DFT results

* Y2NiTiO6 (P4/mmm, #123): GGA-PBEsol (remark: not the ground state) net magnetic moment 0.05 μB/atom
* Sr2TiSnO6 (P4/mmm), -0.5% uniaxial strain along [100]: MACE-MPA-0 (machine-learned potential) energy relative to the unstrained cell 0.237 meV/atom, uniaxial stress, positive in tension -1.177 GPa
* ordered Sn0.5Ge0.5Se (Pmc21, #26), +2% uniaxial strain parallel to [100]: GLLB-SC computed smallest direct gap 1.470 eV
* CdHgZn3S5 (R3m): Stillinger-Weber (force field) volume 21.7 Å³/atom
* CsCl-type RuSi (Pm-3m), +1% biaxial strain in the (001) plane: r²SCAN (remark: doubtful: the k-mesh, or the interpolation on it, may be too coarse) density of states within about 0.2 eV of the Fermi level 0.126 states/eV per atom
* MnSe (manganese selenide) (I-4m2, #119), -1% (110) biaxial strain: GGA-PBE volume 24.3 Å³/atom; vs expt.: unstrained MnSe (P63mc): volume 24.70 Å³/atom (diffraction)
* MnMoN2 (P-6m2, #187), pressurized to 6 GPa: GGA-PBEsol change in volume -1.736 %
* Ru2SnSeS2 (Pc, #7), +1% uniaxial strain parallel to [010]: PET-MAD-S 1.6 (machine-learned potential) volume 18.0 Å³/atom
* InAlSb2 (P-4m2): r²SCAN+rVV10 lowest optical phonon at the zone centre (negative if imaginary) 49.56 cm⁻¹
* GeSi5 (P3m1, #156), -1% (0001) biaxial strain: GFN1-xTB (tight binding) hole mass (harmonic mean over directions) 0.360 m_e, energy relative to the unstrained cell 2.574 meV/atom, mean in-plane stress, positive in tension -1.871 GPa
* ordered MgGe0.5Si0.5N2 (P21, #4): GGA-PBEsol volume 11.2 Å³/atom
* ordered KTa0.5Nb0.5O3 (R3m, #160): HSE06@PBE computed band gap 3.85 eV; vs expt.: KTa0.5Nb0.5O3 (alloy): band gap 3.6 eV
* As4P3Br3, isolated sheet, +1.2% uniaxial strain along the shortest lattice vector: GGA-PBEsol (remark: doubtful) electron affinity 4.67 eV
* L12 ScPt3 (Pm-3m): GGA-PBE density of states within about 0.2 eV of the Fermi level 0.709 states/eV per atom, mean Fermi velocity 3.770 10⁵ m/s
* KAlZr2O6 (Amm2, #38): LDA mean electron effective mass 0.60 m_e
* CuAlTi2O6 (R3, #146), -2.25% (0001) biaxial strain: r²SCAN lowest optical phonon at the zone centre (negative if imaginary) 104.3 cm⁻¹